Calculations on cubic O2Pb in Fm-3m, #225 with r2SCAN yield a volume of 12.6 Å³/atom. As measured, O2Pb (P42/mnm) has a volume of 13.88 Å³/atom (diffraction).